Calculated properties

NaCdPO4 in I-4 | MACE-MPA-0 (machine-learned potential) | volume: 16.1 Å^3/atom; vs measured: NaCdPO4 (Pna21): volume = 12.71 Å³/atom (diffraction)
K2NaCaF6 (potassium sodium calcium fluoride) in Fm-3m, under 6 GPa pressure | optB88-vdW | volume: 15.0 Å^3/atom